C5H7N5O2S (P21/c): calculated and measured properties

Volume: experiment: 10.74 Å³/atom (173 K, diffraction) | calculated: r²SCAN+rVV10 10.31 Å³/atom